Calculated properties

ZrWN2 (P-6) by SCAN → N(E) within ~0.4 eV of E_F 0.155 states/eV per atom
cobalt palladium silicide (CoPdSi2) (P2_1), -4.5% (001) biaxial strain, out-of-plane dimension fixed by DFT (PBEsol) → N(E) within ~0.2 eV of E_F 0.364 states/eV per atom, E_strained − E_unstrained 81.25 meV per atom, average in-plane stress (tensile positive) -26.87 GPa
gamma′-TaCo3, at 1.5 GPa by DFT (PBEsol) → N(E) within ~0.2 eV of E_F 0.980 states/eV per atom, average electron speed at the Fermi level 2.542 10⁵ m/s, free-carrier plasma energy averaged over all directions 4.467 eV, direction-averaged ρλ 9.269 10⁻¹⁶ Ω m²
GeSi2O6 (C2), +4.5% shear, axes [010] and [100] by AM05 (remark: doubtful: it includes the strain energy of another functional's geometry) → E_strained − E_unstrained 2.252 meV per atom
magnesium copper oxide (MgCuO2) (P-6m2) by vdW-DF-cx → N(E) within ~0.2 eV of E_F 0.457 states/eV per atom, average electron speed at the Fermi level 2.964 10⁵ m/s
Ti2Cl3Br3, sheet by DFT (LDA) (remark: without LO-TO splitting) → ω_max(Γ) 367 cm⁻¹
Sb2SSeTe (R3m) by MACE-MPA-0+D3(BJ) (machine-learned potential) → E_f -0.27 eV per atom
bismuth monobromide (C2/m) by rVV10 (remark: without LO-TO splitting) → ω_max(Γ) 141 cm⁻¹
WMo2N3 (P63/mmc) by SevenNet-0 (machine-learned potential) → E_f -0.41 eV per atom
MnTe (Fm-3m) by DFT (LDA) (remark: not the ground state) → magnetic moment per atom 1.91 Bohr magnetons per atom
CdZnS2 (P3m1), +3% uniaxial strain along [11-20], other dimensions held by PW91 → calculated E_gap 1.32 eV
Ir-Ni compound Ir11Ni (P-6m2) by GFN1-xTB (tight binding) (remark: without LO-TO splitting) → ω_max(Γ) 124 cm⁻¹
aluminum gallium nitride (AlGaN2) (R-3m), cell parameters taken from ScGaN2 by optB86b-vdW → calculated E_gap 1.15 eV
cubic barium zirconate (Pm-3m) by GW (G0W0@PBE) → calculated E_gap 4.49 eV; vs experiment: band gap 4.76 eV (cubic perovskite, UV-visible transmittance)
zirconium silicate (I4_1/amd) by HSE06@PBE → calculated E_gap 6.74 eV; vs experiment: band gap 7.1 eV (estimate from synchrotron-excited luminescence spectra)
HfPbPBr, sheet by DFT (r2SCAN) → WF 4.09 eV